Simulation summary

LaScO$_3$ (space group P$\bar{6}$m2) was studied in r2SCAN, where its mean atomic volume equals 19 Å³/atom. When LaScO3 (Pnma) is measured, the volume is 13.31 Å³/atom (diffraction).
ordered Sn$_{0.375}$Si$_{0.125}$Ge$_{0.5}$ (space group Amm2) (under biaxial strain of -0.5% in the (100) plane) was studied in r2SCAN, where its mean atomic volume equals 27 Å³/atom.
Within PBEsol, ScAgSeTe (space group R$\bar{3}$m) (at a pressure of 1 GPa) is found to have a lowest q = 0 optical phonon frequency ν$_{opt}$ (minus sign if imaginary) of 57.46 cm-1.
Ga$_2$AlB$_2$Sb$_5$ (space group R3m) was studied in PBEsol, where its formation enthalpy equals 0.2 eV per atom.
AgAuCdGeTe4 (space group I-4) was studied in PBEsol, where its formation enthalpy equals -0.1 eV per atom.
Na$_2$CaGeCl$_6$ (space group R3) (at a pressure of 0.5 GPa) was studied in r2SCAN, where its mean atomic volume equals 25 Å³/atom.
Within N12-SX, Au2ZnSnS4 (space group I-42m) is found to have an electron band mass of 0.08 m_0.
TiZn$_5$ (space group Cmmm) (keeping the HfZn$_5$ lattice) was studied in HSE06, where its lowest q = 0 optical phonon frequency ν$_{opt}$ (minus sign if imaginary) equals 94.32 cm-1.
Within HSE06, M-YTaO$_4$ (at a pressure of 1.5 GPa) is found to have a lattice constant a of 6.948 Å, a b-axis lattice constant of 10.91 Å, a lattice parameter c of 5.038 Å, a theoretical density of 7.633 g/cc, a mean nearest-neighbor separation of 1.955 Å and a minimum first-shell coordination distance d$_{min}$ of O of 1.857 Å. When YTaO4 (C2/c) is measured, b = 10.931 Å (powder X-ray diffraction, on the paper's own axes). When YTaO4 (phase not stated) at ambient pressure is measured, the density is 7.5 g/cm³ (Nb-activated phosphor).
RbCdClBr2 (space group P21/m) was studied in TASK, where its electron band mass equals 0.65 m_0.
La3Y3Zn3AlSn2 (space group Imm2) was studied in PBEsol, where its mean atomic volume equals 25 Å³/atom.
B20 PdAl (under biaxial strain of +1% in the (001) plane) was studied in PET-MAD-S 1.6 (machine-learned potential), where its energy relative to the unstrained structure equals 2.172 meV atom⁻¹ and its mean in-plane stress (negative in compression) equals 2.394 GPa.
Within r²SCAN+SOC, IrCu$_3$ (space group P$\bar{6}$m2) is found to have a formation enthalpy of 0.1 eV per atom.
KIO$_3$ (space group Pmn2$_1$) was studied in PBE0-1/3+SOC, where its mean atomic volume equals 18 Å³/atom. In experiments on KIO3 (P1), the volume is 17.78 Å³/atom (diffraction).
Within PBEsol, CaZnSi$_3$ (space group I4mm) is found to have a ρ(300 K) of 18 μΩ cm.
Within WC, Hf$_3$Pt$_2$Au (space group P4/mmm) is found to have a mean density of states in a window of roughly ±0.2 eV centred on E$_F$ of 0.835 states/eV per atom.